| formula | space group | case | theory | volume per atom [Å³ per atom] | measured |
|---|---|---|---|---|---|
| Cd2SSe | Cm | - | r²SCAN | 27.2 | - |
| ZrSi2O6 | C2 | +3.6% uniaxial strain along [010] | PET-MAD-S 1.6 (machine-learned potential) | 16.1 | - |
| Al3ZnTiZr3 | Pm | - | PBE | 18.4 | - |
| ZnFeSi2O6 | C2/c | - | PBE+U | 11.7 | - |
| dicalcium silicate | P2_1/c | -1.5% uniaxial strain along [100] | rigid-ion Morse (force field) | 13.7 | unstrained Ca2SiO4 (P21/c): volume = 12.32 Å³/atom (diffraction) |
| GaIn4PSb4 | Cm | -2% biaxial strain in the (010) plane | PBE | 32.0 | - |
| PrNa2Te2F | Cmmm | - | SevenNet-0 (machine-learned potential) | 32.0 | - |
| SnTiPb2O6 | P4/mmm | at 10 GPa | PBEsol | 12.2 | - |